DFT (r2SCAN) run on Ca2Ti3O8 (space group C2/m) finished: calculated lowest direct bandgap = 3.42 eV
r2SCAN+U run on CuMnO2 (space group C2/m) finished: calculated lowest direct bandgap = 1.12 eV
DFT (r2SCAN) run on double perovskite Ba2YSbO6 (space group Fm-3m) finished: calculated lowest direct bandgap = 4.76 eV, calculated SOC-corrected band gap = 4.76 eV
DFT (r2SCAN) run on ordered Ge0.5Si0.5O2 (space group No. 152) finished: calculated lowest direct bandgap = 5.36 eV
r2SCAN+rVV10 run on Au2(SeO3)2(SeO4) (space group Cmc21) finished: calculated lowest direct bandgap = 1.52 eV, calculated SOC-corrected band gap = 1.48 eV
DFT (r2SCAN) run on orthorhombic barium indate finished: calculated lowest direct bandgap = 1.40 eV; vs experiment: optical gap 2.94 eV (at an unstated temperature, by diffuse reflectance spectroscopy, on a polycrystal)
DFT (r2SCAN) run on PdCaF6 (space group No. 148) finished: calculated lowest direct bandgap = 2.70 eV
r2SCAN+rVV10 run on 2H-tungsten telluride finished: calculated lowest direct bandgap = 1.08 eV, calculated SOC-corrected band gap = 0.78 eV; vs experiment: WTe2 (1T' monolayer, Pmn21): band gap 0.06 eV (monolayer, film, doped, ARPES)
r2SCAN+rVV10 run on Mg2BaSb2 (space group No. 164) finished: calculated lowest direct bandgap = 1.93 eV, calculated SOC-corrected band gap = 0.95 eV
DFT (r2SCAN) run on Mg3HgS4 (space group Pmn21) finished: calculated lowest direct bandgap = 2.67 eV, calculated SOC-corrected band gap = 2.66 eV
DFT (r2SCAN) run on SnGa4O8 (space group No. 12) finished: calculated lowest direct bandgap = 2.93 eV, calculated SOC-corrected band gap = 2.91 eV
DFT (r2SCAN) run on Rh3Pa3Sb4 (space group No. 220) finished: calculated lowest direct bandgap = 0.67 eV, calculated SOC-corrected band gap = 0.37 eV
DFT (r2SCAN) run on reidite (zirconium orthosilicate) (space group No. 88) finished: calculated lowest direct bandgap = 4.83 eV
r2SCAN+rVV10 run on Nb3PoI7 (space group No. 156) finished: calculated lowest direct bandgap = 0.56 eV, calculated SOC-corrected band gap = 0.45 eV
r2SCAN+rVV10 run on K4GeSe4 (space group No. 218) finished: calculated lowest direct bandgap = 2.62 eV
r2SCAN+rVV10 run on Ge4As2Te7 (space group R-3m) finished: calculated lowest direct bandgap = 0.21 eV, calculated SOC-corrected band gap = 0.00 eV
r2SCAN+U+rVV10 run on Ge2VI6 (space group No. 12) finished: calculated lowest direct bandgap = 2.07 eV, calculated SOC-corrected band gap = 2.01 eV
DFT (r2SCAN) run on GaMnLa3S7 (space group No. 173) finished: calculated lowest direct bandgap = 2.15 eV
DFT (r2SCAN) run on BiCuPtS3 (space group P212121) finished: calculated lowest direct bandgap = 0.73 eV, calculated SOC-corrected band gap = 0.47 eV
DFT (r2SCAN) run on CdCu2SiS4 (space group No. 31) finished: calculated lowest direct bandgap = 1.44 eV; vs experiment: band gap 2.45 eV (orthorhombic)
DFT (r2SCAN) run on hexagonal lanthanum(III) hydroxide finished: calculated lowest direct bandgap = 4.28 eV
r2SCAN+rVV10 run on V2TiCrO10 (space group No. 115) finished: calculated lowest direct bandgap = 1.58 eV
r2SCAN+U+rVV10 run on MnCd2Br6 (space group No. 162) finished: calculated lowest direct bandgap = 3.27 eV
DFT (r2SCAN) run on In5Bi3S12 (space group No. 12) finished: calculated lowest direct bandgap = 1.73 eV, calculated SOC-corrected band gap = 1.53 eV
r2SCAN+rVV10 run on Al3Ba3P5 (space group No. 167) finished: calculated lowest direct bandgap = 1.79 eV
r2SCAN+rVV10 run on HfTl2I5Cl (space group No. 107) finished: calculated lowest direct bandgap = 1.97 eV, calculated SOC-corrected band gap = 1.74 eV
r2SCAN+U run on spinel cobalt chromite (space group No. 227) finished: calculated lowest direct bandgap = 2.67 eV; vs experiment: band gap 2.5 eV (single crystal, 10 K, optical conductivity onset from reflectivity)
r2SCAN+rVV10 run on stannite CdCu2GeTe4 finished: calculated lowest direct bandgap = 0.20 eV, calculated SOC-corrected band gap = 0.00 eV
r2SCAN+rVV10 run on Ce2OBr3 (space group No. 12) finished: calculated lowest direct bandgap = 0.57 eV
r2SCAN+rVV10 run on SrTeO3·H2O (space group No. 14) finished: calculated lowest direct bandgap = 4.28 eV, calculated SOC-corrected band gap = 4.26 eV
DFT (r2SCAN) run on alpha-magnesium sulphate finished: calculated lowest direct bandgap = 6.67 eV
r2SCAN+rVV10 run on CuPt-ordered InAs0.5P0.5 finished: calculated lowest direct bandgap = 0.52 eV